We ran PBEsol on Mn₇Ga₂O₆ in C2/m, monoclinic and found that its volume per atom is 11 Å³/atom.
When Cu₄Cd₂HfSnS₈ in Amm2, orthorhombic (+0.8% uniaxial strain along [100]) is calculated with PET-MAD-S 1.6+D3(BJ) (machine-learned potential), the volume per atom is 21 Å³/atom.
When Be₂Zn₂STe₃ in R3m, rhombohedral is calculated with PET-MAD-S 1.6 (machine-learned potential), the volume per atom is 23 Å³/atom.
We ran PBEsol on Hf8CoPd3 in P4/mmm and found that its volume per atom is 18 Å³/atom.
When Ge₃Sn₈C in P3m1, trigonal (-3% biaxial strain in the (0001) plane) is calculated with PET-OMat-S (machine-learned potential), the volume per atom is 29 Å³/atom.
We ran r2SCAN+D3(BJ) on C7H6N4S in P-1 (at 0.5 GPa) and found that its volume per atom is 10 Å³/atom. In the lab, C7H6N4S (P-1) at ambient pressure shows a volume of 11.13 Å³/atom (100 K, diffraction).
We ran PET-OMAD-S (machine-learned potential) on Cd₃SSeTe in Imm2, orthorhombic and found that its volume per atom is 23 Å³/atom.
When Au₃Pd in I4/mmm, tetragonal is calculated with SevenNet-0 (machine-learned potential), the volume per atom is 17 Å³/atom.
We ran PBEsol on CaCoF₆ in R3̄m, rhombohedral (remark: doubtful) and found that its volume per atom is 11 Å³/atom.
We ran LDA on SbO2IF8 in P21/c (at 8 GPa) and found that its volume per atom is 11 Å³/atom. Experiment gives SbO2IF8 (P21/c) at ambient pressure a volume of 14.60 Å³/atom (diffraction).
We ran PBEsol on ScNbMnFe in P4₂/mmc, tetragonal and found that its volume per atom is 14 Å³/atom.
When C₁₀H₆Cl₂N₂O₄ in P1̄, triclinic is calculated with rVV10, the volume per atom is 12 Å³/atom. As measured, it has a volume of 12.31 Å³/atom (275 K, diffraction).
When SrSnO₃ in Imma, orthorhombic (at 2.5 GPa) is calculated with rigid-ion Morse (force field), the volume per atom is 13 Å³/atom. Experimentally, SrSnO3 (Pnma) at ambient pressure has a volume of 13.07 Å³/atom (diffraction).
We ran PET-MAD-S 1.6 (machine-learned potential) on MgNb2B6 in P6/mmm and found that its volume per atom is 9 Å³/atom.
When BaTiP₂ in Cmcm, orthorhombic is calculated with PET-OMAD-S (machine-learned potential), the volume per atom is 23 Å³/atom.
When FeV₂S₄ in C2/m, monoclinic is calculated with PBEsol, the volume per atom is 14 Å³/atom.
We ran PET-MAD-S 1.6 (machine-learned potential) on Ge₄S₂SeTe in R3m, rhombohedral (R3m order with 20% unlike pairs) and found that its volume per atom is 23 Å³/atom.
When SnTiF6 in Fm-3m is calculated with PBEsol, the volume per atom is 19 Å³/atom.
We ran optPBE-vdW on Ca2Al3Ga5 in Pm and found that its volume per atom is 21 Å³/atom.
We ran rVV10 on Mo₂ReS₃Se₃ in Cm, monoclinic and found that its volume per atom is 20 Å³/atom.
We ran PBEsol on C15 Laves phase TaV₂ and found that its volume per atom is 15 Å³/atom. When it is measured, the volume is 15.29 Å³/atom (diffraction).
We ran PBEsol on Mn3CuAl4 in Pmmm (+1.2% biaxial strain in the (001) plane) and found that its volume per atom is 13 Å³/atom.
We ran PET-OMat-S (machine-learned potential) on NiGe₂ in C2/m, monoclinic (+1.5% uniaxial strain along [100]) and found that its volume per atom is 16 Å³/atom.
We ran EAM (force field) on Ni₅Cu₇ in Cmmm, orthorhombic and found that its volume per atom is 11 Å³/atom.
We ran r2SCAN on YLiO₂ in P6₃/mmc, hexagonal and found that its volume per atom is 15 Å³/atom. In experiments on YLiO2 (P21/c), the volume is 12.87 Å³/atom (diffraction).
When Bi₄S₃ in R3̄m, rhombohedral is calculated with r2SCAN+D3(BJ), the volume per atom is 29 Å³/atom.
When BaZrN2 in P4/nmm (-1.5% uniaxial strain along [001]) is calculated with r2SCAN, the volume per atom is 18 Å³/atom.
We ran HSE06 on CaPdAl2Ge in I4mm and found that its volume per atom is 19 Å³/atom.
We ran PET-OMat-S (machine-learned potential) on V3Co4Ge4 in Immm and found that its volume per atom is 13 Å³/atom.
We ran PET-OMat-S (machine-learned potential) on Fe₅CoPd₆ in Immm, orthorhombic and found that its volume per atom is 14 Å³/atom.
When NaZnF₃ in R3c, rhombohedral is calculated with B3PW91, the volume per atom is 12 Å³/atom. When NaZnF3 (Pnma) is measured, the volume is 11.72 Å³/atom (293 K, diffraction).
When InB₂NSb₂ in P3m1, trigonal is calculated with PBEsol, the volume per atom is 17 Å³/atom.